Calculated properties

In experiments on AmCl3 (P63/m), the volume is 24.86 Å³/atom (diffraction). With LDA+U, we obtain for AmCl3 (P63/m) a volume of 23 Å³ per atom.